Simulation summary

rhombohedral LiGe [R-3m] by r²SCAN -> cell volume per atom 18 Å³/atom; vs lab value: LiGe (I41/a): volume 17.23 Å³/atom (293 K, diffraction)
thortveitite-type Cd2As2O7 by r²SCAN -> theoretical band gap 2.5 eV
rhombohedral MgLi3Si2 [R3m] by r²SCAN -> theoretical band gap 0.0 eV
ScMg2Zr2 [I4/mmm] by r²SCAN -> ΔEf 0.0 eV/atom
Lu2(O2)F4 [P-1] by r²SCAN -> high-frequency relative permittivity 2.62, lowest Γ-point optical vibrational wavenumber 52 cm⁻¹, highest zone-centre vibrational frequency including the LO shift 863 cm⁻¹
trigonal Co2CuLi6O6F3 [P-31m] by r2SCAN+U (remark: the magnetic order is undecided) -> magnetic moment 0.1 μB per atom
sulvanite-type TaCu3Se4, temperature: 300, bands: hse06, carriers: electrons, doping: 19 by perturbation theory (r2SCAN) -> ε∞ used in AMSET 6.6
PbYCuSe2S [Cmcm] by r²SCAN (remark: without LO-TO splitting) -> ω_max(Γ) 287 cm⁻¹
rhombohedral Sn2CsAs2 [R-3m] by GGA-PBE -> mass density 5.41 g/cc, energy relative to competing phases 42 meV/atom, cohesive energy of the solid 2.87 eV/atom, total DOS at the Fermi energy 0.39 per eV per atom
rhombohedral CaMg3C4O12 [R32], temperature: 300 by Boltzmann equation in PET-MAD, on a structure that the potential relaxed and DFT didn't -> off-diagonal fraction κOD/κL at room temperature (phonon Boltzmann transport, MLFF) 15 %, proportion of heat-carrying phonon scattering due to 4-phonon interactions at room temperature (Peierls-Boltzmann equation, machine-learning force field) 20 %, mean free path above which phonons carry half of the heat at room temperature (Boltzmann transport, machine-learned potential) 8.5 nm
rhombohedral CdAgBr3 [R3c] by HSE -> theoretical band gap 2.2 eV
tetragonal OsRu2NbY2 [P4/mmm] by GGA-PBEsol -> mass density 10.28 g/cc, total DOS at the Fermi energy 0.38 per eV per atom